First-principles data

Within SevenNet-l3i5 (machine-learned potential), YMn4Si2 (space group Cmmm) is found to have an average volume per atom of 13.9 Å^3/atom.
Ti5Ni3 (space group Im-3m) was studied in mBEEF, where its average volume per atom equals 13.9 Å^3/atom.
Y3Sb2S (space group P-3m1) was studied in PBEsol, where its average volume per atom equals 25.7 Å^3/atom.
Within MACE-MPA-0 (machine-learned potential), Sc2Pt4AlGe (space group Amm2) is found to have an average volume per atom of 16.8 Å^3/atom.
Within PET-OMAD-S (machine-learned potential), zinc monoselenide (space group Pmmn) is found to have an average volume per atom of 24.4 Å^3/atom. Measurements on ZnSe (F-43m) find a volume of 22.76 Å³/atom (diffraction).
Within PBE0, delafossite silver indium oxide is found to have an average volume per atom of 14.8 Å^3/atom. When it is measured, the volume is 14.63 Å³/atom (diffraction).
Within PET-OMat-S (machine-learned potential), Y3Co2 (space group P-3m1) is found to have an average volume per atom of 22.1 Å^3/atom. Experiment gives Y3Co2 (Pnnm) a volume of 22.86 Å³/atom (diffraction).
ZrNi2Sn (space group P63/mmc) was studied in r2SCAN, where its average volume per atom equals 15.8 Å^3/atom. When ZrNi2Sn (Fm-3m) is measured, the volume is 15.45 Å³/atom (diffraction).
Within MACE-MPA-0+D3(BJ) (machine-learned potential), SbPS (space group P1) (remark: doubtful: it relaxed to a cell whose proportions differ from the given one's by over 8%) is found to have an average volume per atom of 24.1 Å^3/atom.
Within SevenNet-0 (machine-learned potential), BeSiP2 (space group Pmn21) is found to have an average volume per atom of 16.7 Å^3/atom.
Y5Sc3C2N2S4 (space group Cm) was studied in HISS, where its average volume per atom equals 16.8 Å^3/atom.
NbSe2I2 (space group C2/m) was studied in rev-vdW-DF2, where its average volume per atom equals 30.2 Å^3/atom.